γ2-Mn$_5$Al$_8$ was studied in DFT-HSE06 (remark: doubtful: it includes the strain energy of another functional's geometry), where its formation enthalpy equals 0.02 eV per atom. In the lab, it shows a formation enthalpy of -40.8 kcal/mol (298 K). An Ag dopant on a Hg site (Ag$_{\mathrm{Hg}}$) in SrHgO$_2$ (space group R-3m) (1 in 7) was studied in DFT-r2SCAN, where its a-axis length equals 3.837 Å, its lattice constant c equals 19.12 Å, its average nearest-neighbor distance at the 2-coordinate dopant site equals 1.948 Å and its ΔV/V (per-atom volumes) equals -0.456 %. Within optB88-vdW, Nb$_2$CuAl$_3$ (space group P6$_3$/mmc) is found to have an average DOS within approximately ±0.4 eV of the Fermi level of 0.367 states/eV per atom, a G$_H$ of 101.2 GPa, an E$_{VRH}$ of 247.1 GPa, an elastic modulus C$_{11}$ of 281.3 GPa, an elastic modulus C$_{12}$ of 67.09 GPa and an elastic modulus C$_{13}$ of 83.51 GPa. TiFe$_3$C (space group Pm-3m) was studied in rMS-RPBEl, where its average DOS within approximately ±0.4 eV of the Fermi level equals 0.539 states/eV per atom. A neutral O interstitial (O$_{\mathrm{i}}$) in PdTe$_2$O$_5$ (space group C2/c) (32-atom cell) was studied in DFT-HSE06, where its greatest distance moved by any host atom equals 0.510 Å. Within DFT-HSE06, a Hg dopant on an Ag site (Hg$_{\mathrm{Ag}}$) in Sr$_4$PtAg (space group P4/mmm) (1 in 4) is found to have an average DOS within approximately ±0.4 eV of the Fermi level of 0.574 states/eV per atom. A neutral Ti vacancy (V$_{\mathrm{Ti}}$) in TiAl$_2$ (space group P6$_3$/mmc) (36-atom cell, Ti-rich) was studied in DFT-r2SCAN, where its defect formation energy equals 3.11 eV. Hf4ZnInN2 (space group P-6m2) was studied in DFT-r2SCAN, where its a-axis length equals 3.236 Å and its lattice constant c equals 14.21 Å. Within DFT-r2SCAN, a W dopant on a Bi site (W$_{\mathrm{Bi}}$) in eulytite (bismuth orthosilicate) (1 in 8) is found to have a calculated largest gap near E$_F$ of 2.176 eV and a calculated E$_{gap}$ (HOMO-LUMO) of 1.973 eV. When undoped Bi4Si3O12 (I-43d) is measured, the optical gap is 4.35 eV (single crystal, transmission cut-off wavelength). A neutral Se vacancy (V$_{\mathrm{Se}}$) in a sheet of Nb$_2$CSSe (35-atom cell) was studied in DFT (LDA), where its average DOS within approximately ±0.4 eV of the Fermi level equals 0.315 states/eV per atom. The (110) surface plane of NbFe$_2$In (space group Fm-3m) (6.4 Å film) was studied in DFT-r2SCAN, where its mean distance to the closest neighbouring atom equals 2.613 Å, its separation of the film's two opposite outermost atomic planes equals 4.988 Å and its minimum distance between any two atoms equals 2.582 Å. Within DFT-r2SCAN, a neutral Kr interstitial in Zr4GeSi (space group P4/mcc) (24-atom cell) is found to have an average DOS within approximately ±0.4 eV of the Fermi level of 0.489 states/eV per atom. FePtPd$_6$Ni$_8$ (space group Cmmm) was studied in DFT-HSE06, where its average DOS within approximately ±0.4 eV of the Fermi level equals 0.293 states/eV per atom, its spin polarization near the Fermi level equals -33.75 % and its largest local magnetic moment (spin contribution) equals 3.554 Bohr magnetons. ZrSe$_2$Cl$_2$ (space group C2/m) was studied in PET-OMAD-S+D3(BJ) (machine-learned potential), where its formation enthalpy equals -1.39 eV per atom. Within DFT-r2SCAN, a neutral Si-on-Fe antisite in Fe2Si3 (space group P-3m1) (30-atom cell) is found to have an average nearest-neighbor outward relaxation at the defect site of 0.089 Å and a greatest distance moved by any host atom of 0.266 Å. Within DFT-r2SCAN, neutral Pd on the Co site (Pd$_{\mathrm{Co}}$) in V$_6$CoPd (space group Pm-3) (32-atom cell, from the pure elements) is found to have a defect formation energy of -0.11 eV. The (110) surface plane of SnGe$_2$ (space group Imma) (6.0 Å film, hydrogen-capped) was studied in vdW-DF3-opt2, where its electron affinity χ equals 3.36 eV. Within DFT-r2SCAN, a Se dopant on an O site (Se$_{\mathrm{O}}$) in magnesium aluminium oxide spinel (space group Fd-3m) (1 in 32) is found to have an a-axis length of 8.159 Å, an average nearest-neighbor distance at the 4-coordinate dopant site of 2.359 Å and a ΔV/V (per-atom volumes) of 2.797 %. MgTiAu4 (space group Cmmm) was studied in MACE-MPA-0 (machine-learned potential), where its formation enthalpy equals -0.47 eV per atom. A neutral Ge-on-Pd antisite (4-fold site) in CaPd2GeSi (space group P4/nmm) (40-atom cell, from the pure elements) was studied in DFT-r2SCAN, where its defect formation energy equals 1.06 eV. Zr$_2$Ti$_2$SeS$_7$ (space group Cm) was studied in r2SCAN+D3(BJ), where its formation enthalpy equals -1.67 eV per atom. A neutral Te-on-Mo antisite (site 2 of 3) in Mo6MnTe6 (space group C2/m) (26-atom cell) was studied in r2SCAN+rVV10 (remark: not the ground state), where its average DOS within approximately ±0.4 eV of the Fermi level equals 0.326 states/eV per atom, its spin polarization near the Fermi level equals 1.09 %, its net spin magnetization integrated over the cell equals 8.817 Bohr magnetons and its largest local magnetic moment (spin contribution) equals 4.449 Bohr magnetons. Within r2SCAN+D3(BJ), a neutral Pd vacancy in Pd4Cu5 (space group Immm) (27-atom cell) is found to have an average DOS within approximately ±0.4 eV of the Fermi level of 0.510 states/eV per atom. Hf2PdSi2 (space group C2/m) was studied in r2SCAN+SOC, where its average DOS within approximately ±0.4 eV of the Fermi level equals 0.385 states/eV per atom.